DFT results

DFT (r2SCAN) run on Nb5B6 (space group Cmmm, no. 65) finished: D_calc = 7.396 g/cm³, average nearest-neighbor distance = 2.099 Å, a-axis lattice constant = 3.155 Å, lattice constant b = 22.80 Å, lattice parameter c = 3.305 Å, mean first-shell distance at the Nb site = 2.440 Å
PET-OMat-S (machine-learned potential) run on Ti3Mo2N5 (space group R-3m, no. 166) (remark: without LO-TO splitting) finished: ω_max(Γ) = 551 cm⁻¹
DFT (PBEsol) run on Zn5HgSe5Te (space group P3m1, no. 156) (remark: doubtful: the gap is so narrow that the bands may be crossed or inverted) finished: computed band gap = 0.05 eV
DFT (PBEsol) run on InGa2As2Sb (space group I-4m2, no. 119) finished: a-axis lattice constant = 4.214 Å, lattice parameter c = 17.88 Å, D_calc = 5.500 g/cm³, average nearest-neighbor distance = 2.540 Å, shortest center-to-vertex distance in the Sb coordination polyhedron = 2.621 Å, distance from Sb to its farthest first-shell neighbor = 2.621 Å
DFT (PBE) run on W2ZrC3 (space group P-3m1, no. 164), constrained to the Hf2ZrC3 lattice finished: electronic density of states near the Fermi level (within about 0.2 eV) = 0.556 states/eV per atom
DFT (PBE) run on MgZnO2 (space group Pm, no. 6), +1% (001) biaxial strain, out-of-plane dimension fixed finished: computed band gap = 2.05 eV; vs lab value: Mg0.5Zn0.5O (alloy): band gap 4.5 eV (film)
DFT (PBE) run on Hf4ZrC2N3 (space group Imm2, no. 44), -3% equibiaxial strain in (001) finished: a-axis lattice constant = 3.154 Å, lattice constant b = 4.450 Å, lattice parameter c = 16.56 Å, D_calc = 12.45 g/cm³, average nearest-neighbor distance = 2.226 Å, shortest center-to-vertex distance in the N coordination polyhedron = 2.225 Å
DFT (PBEsol) run on TaNbAsP (space group Cm, no. 8), uniaxial [010] strain of -1.5% finished: cell volume per atom = 16.2 Å³/atom
PBE+U run on Ni3MoF12 (space group I4/mmm) finished: a-axis lattice constant = 7.887 Å, lattice parameter c = 7.840 Å
PBEsol+D3(BJ) run on spinel cadmium aluminum selenide finished: computed band gap = 1.14 eV; vs lab value: CdAl2Se4 (I-4): band gap 3.08 eV (13 K, optical energy gap)
DFT (PBEsol) run on Ba2ScNbO6 (space group P4/mmm) finished: computed lowest direct bandgap = 0.663 eV
PBE0 run on sulfur diiodide (space group P42/mnm, no. 136), constrained to the SeI2 lattice finished: computed lowest direct bandgap = 2.365 eV